With HSE, we obtain for HfSnO4 (No. 7) a BTE-calculated κ_latt in the direction of easiest heat flow at 300 K (DFT-HSE06) of 8.55 W/(m K). Calculations on CuZn2GaTe4 (I-4) with r²SCAN yield an E_f of -0.45 eV atom⁻¹. With r²SCAN+rVV10, we obtain for GeS (No. 166) a theoretical E_gap of 0.19 eV. As measured, GeS (Pnma) has a band gap of 1.59 eV (single crystal, room-temperature absorption). Calculations on the (02-21) surface of IrGaSi6 (R-3) with r²SCAN (remark: may be polar) yield a specific surface energy of 1.25 J/m2.